Calculated properties

- zirconium germanate in I41/amd: r²SCAN+D3(BJ) electron band mass 0.67 m0
- Pt2AuZn3 in P4/mmm, at 4.5 GPa: MACE-MPA-0 (machine-learned potential) mean atomic volume 15 Å3/atom
- zinc-blende cadmium sulfide: Stillinger-Weber (force field) bulk modulus K 61 GPa [experimental value: CdS (P63mc): bulk modulus 64.3 GPa]
- CsLiHfBr4Cl2 in C2: AM05 (remark: doubtful) electron band mass 2.84 m0
- alpha-strontium metasilicate in C2/c, biaxially strained by +3.6% in the (001) plane, cell otherwise fixed: DFT-PBEsol (remark: doubtful: two programs disagree under PBEsol) elastic strain energy 17.06 meV/atom
- Ga3PAsSb in P3m1: DFT-HSE06 (remark: doubtful: it includes the strain energy of another functional's geometry) ΔH_f -0.3 eV atom⁻¹
- Li2CrOBr5 in Cm: PET-OMat-S (machine-learned potential) Hill shear modulus 5.42 GPa, Hill-averaged Young's modulus 13.85 GPa, Hill-averaged Poisson ratio 0.278, polycrystalline longitudinal sound velocity 2.393 km/s, speed of sound (shear waves, polycrystal) 1.326 km/s, Debye temperature (elastic) 143.4 K
- L12 TiPd3, biaxially strained by +1.5% in the (111) plane, cell otherwise fixed: DFT-r2SCAN minimum optical phonon frequency ω_min at the Γ point (imaginary modes negative) 119.4 cm⁻¹
- ordered AlP0.5As0.5 in P-4m2, under 2 GPa: DFT-PBEsol minimum optical phonon frequency ω_min at the Γ point (imaginary modes negative) 107.8 cm⁻¹, mean κ_lat (T = 300 K) 50.45 W/m-K, κ_L perpendicular to c at 300 K 52.75 W/m-K, c-axis lattice thermal conductivity at 300 K 45.84 W/m-K, Tr(κ_L)/3 at 300 K with zero isotopic mass variance 50.45 W/m-K
- Ag4Cd2Si2Se7S in Pm: MS-PBEl (remark: doubtful: it includes the strain energy of another functional's geometry) alloy formation enthalpy from the Pmn21 parent compounds Ag2CdSiS4 and Ag2CdSiSe4 -0.600 meV/atom
- TiPdGe in P-62m, uniaxial strain ε = +1% along [11-20]: DFT-r2SCAN mean atomic volume 16 Å3/atom [experimental value: unstrained TiPdGe (P-62m): volume 15.52 Å³/atom (293 K, diffraction)]
- ordered Nb2Te0.25S0.75 in I4mm: rVV10 mean atomic volume 20 Å3/atom
- YCu2Zn3 in P6/mmm: DFT-PBEsol mean atomic volume 15 Å3/atom
- Nb2Cr3Mo in R-3m: DFT-r2SCAN ρ 8.284 g/cm3, mean distance to the closest neighbouring atom 2.627 angstrom, cell length a 4.960 angstrom, c 12.35 angstrom, mean Cr–neighbor distance (6 nearest neighbors) 2.489 angstrom, mean Mo–neighbor distance (6 nearest neighbors) 2.508 angstrom
- Ag3Co3Se5S in Cm: MACE-MPA-0+D3(BJ) (machine-learned potential) highest Γ-point phonon frequency of the simulation cell 296.0 cm⁻¹
- strontium dialuminate in C2/c, +2% biaxial strain parallel to (001): DFT-r2SCAN cell length a 13.32 angstrom, lattice parameter b 9.210 angstrom, c 5.502 angstrom, ρ 3.166 g/cm3, mean distance to the closest neighbouring atom 1.820 angstrom, shortest bond length from Sr to its first coordination sphere 2.536 angstrom [experimental value: SrAl4O7 (C2/c): a = 13.039, b = 9.011, c = 5.536 Å (crystal structure refinement, on the paper's own axes); SrAl4O7 (β, orthorhombic, Cmme): density 4.84 g/cm³ (single crystal, X-ray density, phase prepared at high pressure)]
- NbPdAl in P63/mmc: optB86b-vdW average DOS within approximately ±0.2 eV of the Fermi level 0.729 states/eV per atom
- Ca2In3GaTe8 in Pm, +3.6% biaxial strain parallel to (010): r²SCAN+D4 theoretical direct gap E_g,dir 1.312 eV
- ScInAlN3 in P3m1: PET-OMat-S (machine-learned potential) minimum optical phonon frequency ω_min at the Γ point (imaginary modes negative) 124.8 cm⁻¹
- Cs3SO4Br in P-43m: vdW-DF2 minimum optical phonon frequency ω_min at the Γ point (imaginary modes negative) -25.04 cm⁻¹
- rock-salt ScSb in Fm-3m: DFT (LDA) mean atomic volume 24 Å3/atom [experimental value: volume 25.14 Å³/atom (diffraction)]
- ordered Ti0.5Hf0.5Ga3 in P4/mmm: DFT-r2SCAN resistivity ρ at 300 K 20 μΩ cm
- CsRbLi4BiSb in Pmm2, under 8 GPa: MN15 theoretical direct gap E_g,dir 2.480 eV
- SbGa2Al2N5 in R3m: TM mean atomic volume 12 Å3/atom